Calculated properties

r²SCAN predicts that MgZnO2 in C2/m has an a of 15.57 Å, a b lattice parameter of 2.998 Å and a cell parameter along the c axis of 5.185 Å.
PET-OMat-S+D3(BJ) (machine-learned potential) gives the (11-20) surface of In4As3Sb in P3m1 (4.4 Å film) a surface formation energy of 0.50 J m-2.
AM05 gives Li2TaNbO6(11-20) in R-3 (7.7 Å thick layer) an ionization potential of 6.79 eV.
HSE03 predicts that the (001) surface of ZrOSe in P213 (8.7 Å film) has an electron affinity χ of 2.85 eV.
r²SCAN gives neutral Mo on the Be site (site 2 of 2) in C14 Be2Mo (36-atom cell, Be-rich growth conditions) (remark: doubtful: it includes the strain energy of another functional's geometry) a defect formation energy of 4.47 eV.
PBE+D3(BJ) gives a neutral Se monovacancy (next to 3 W) in WMo3S6Se2 in P3m1 (36 atoms/cell) an average outward relaxation of the first-neighbor shell around the defect of -0.060 Å and a greatest distance moved by any host atom of 0.069 Å.
GGA-PBE predicts that PbSnS2(10-10) in R-3m (5.9 Å thick layer) has an electron affinity χ of 3.81 eV.
GGA-PBE predicts that Se incorporated on the As sublattice in CuPt-ordered Ga2AsSb (substitution level 1/7) has a density of states within about 0.4 eV of the Fermi energy of 0.118 states/eV per atom.
EAM (force field) gives L10 PdPt in P4/mmm a Debye characteristic temperature from elastic data of 266.4 K.
SCAN gives a two-dimensional crystal of Ga2TeSe (remark: doubtful) an ionization potential of 5.69 eV.
GGA-PBEsol gives Nb5Te4(001) in I4/m (7.3 Å thick layer) a surface formation energy of 1.25 J m-2.
GGA-PBEsol gives TaSiC2 in P63mc a density of states within about 0.2 eV of the Fermi energy of 0.341 states/eV per atom, a Hill-averaged shear modulus GH of 102.0 GPa, a polycrystalline Young's modulus (Hill) of 263.2 GPa, an elastic constant C11 of 394.4 GPa, an elastic constant C12 of 121.2 GPa and an elastic constant C13 of 124.4 GPa.
LDA predicts that dhcp Al in P63/mmc (remark: doubtful) has a density of states within about 0.4 eV of the Fermi energy of 0.458 states/eV per atom.
GGA-PBEsol predicts that La2BiGaBr3 in P4/mmm has a density of states within about 0.4 eV of the Fermi energy of 0.529 states/eV per atom.
GGA-PBE predicts that MnCo2Ni(110) in Pmm2 (4.1 Å thick layer) has a surface formation energy of 1.99 J m-2.
GGA-PBEsol gives InGaSc2Al2N6 in Cm a formation energy per atom of -1.13 eV per atom.
r²SCAN gives Hf4C3N(11-20) in R-3m (4.9 Å thick layer) (remark: doubtful: it includes the strain energy of another functional's geometry) a surface formation energy of 3.88 J m-2.
r²SCAN gives Si2GeO6 in C2 an average distance between Si and its 4 nearest neighbours of 1.619 Å.
MACE-MPA-0 (machine-learned potential) gives Pb5S3Te2 in R-3m a formation energy per atom of -0.48 eV per atom.
PBE+D3(BJ) predicts that As2Se3 in C2/m has an a of 13.24 Å, a b lattice parameter of 3.750 Å and a cell parameter along the c axis of 9.274 Å. As measured, it has a = 13.37, b = 3.73, c = 9.31 Å (powder, diffraction, on the paper's own axes).
GGA-PBE predicts that Al incorporated on the Si sublattice (site 4 of 4) in SnSi4C5 in R3m (substitution level 1/16) (remark: doubtful) has a substitutional energy of 0.81 eV.
r²SCAN predicts that Al3In5Ga2As4Sb6 in Pm has a formation energy per atom of -0.30 eV per atom.
SevenNet-l3i5 (machine-learned potential) gives PdNiSi2 in Pmc21 a formation energy per atom of -0.53 eV per atom.
TPSS predicts that a sheet of CoCl2 in P-3m1 (3 layers) has a largest on-site spin moment of 2.544 Bohr magnetons.
r²SCAN predicts that Ga2CO(11-20) in P3m1 (5.0 Å thick layer) (remark: doubtful: it includes the strain energy of another functional's geometry) has a surface formation energy of 1.35 J m-2.
vdW-DF-cx predicts that a two-dimensional crystal of Si2AsP in Cm (1-layer slab) (remark: doubtful) has an electron affinity χ of 4.04 eV.
bond-order (force field) gives Cd4TeSe3 in P-43m a maximum phonon frequency at Γ (simulation cell) of 223.2 1/cm and an energy of mixing ΔE_mix (reference states: CdTe and CdSe, both in space group F-43m) of 4.681 meV atom⁻¹.
GGA-PBE gives orthorhombic NiGe(001) (5.7 Å thick layer) (remark: doubtful: it includes the strain energy of another functional's geometry) a surface formation energy of 1.37 J m-2.
r²SCAN predicts that MgZn3S2Se2 in P3m1 (remark: doubtful: it includes the strain energy of another functional's geometry) has a formation energy per atom of -1.04 eV per atom.
GGA-PBE predicts that the (11-20) surface of Al4BiAs2Sb in R3m (8.5 Å film) has a calculated Eg (direct) of 1.090 eV.
r²SCAN predicts that CsLiS(11-20) in P63/mmc (4.3 Å thick layer) has an electron affinity χ of 1.02 eV.
SCAN predicts that Hg incorporated on the Ga sublattice (site 3 of 4) in InGa4Sb5 in Cm (substitution level 1/12) (remark: doubtful: it includes the strain energy of another functional's geometry) has a substitutional energy of 0.45 eV.